Q: What does HSE06 give for HfN₄NbZr₂ in P3m1, No. 156?
A: The V/N is 11 Å3/atom.

Task: estimate the r2SCAN result for CaCs₂I₄ in I4/mmm, No. 139 (+1.6% biaxial strain in the (001) plane).
Answer: V/N 53 Å3/atom

Q: What does mBEEF give for hcp Ag?
A: The V/N is 17 Å3/atom.
Experimentally, it has a volume of 17.81 Å³/atom (diffraction).

Q: What does PBEsol give for AuNbTi₂ in Fm3̄m, No. 225?
A: The V/N is 16 Å3/atom.

Task: estimate the r2SCAN+rVV10+SOC result for HfMg₃Sc₄ in P4/mmm, No. 123.
Answer: V/N 23 Å3/atom

Q: What does PET-OMAD-S+D3(BJ) (machine-learned potential) give for BF₂ in P2₁/c, No. 14 (at 2 GPa) (remark: doubtful: it relaxed to a cell whose proportions differ from the given one's by over 8%)?
A: The V/N is 12 Å3/atom.
Measurements on BF2 (P21/c) at ambient pressure find a volume of 14.07 Å³/atom (diffraction).

Task: estimate the HSE12s result for NiPd₂Ta in P4/mmm, No. 123.
Answer: V/N 14 Å3/atom

Q: What does r2SCAN+SOC give for AgCu2Al3 in P-3m1?
A: The V/N is 14 Å3/atom.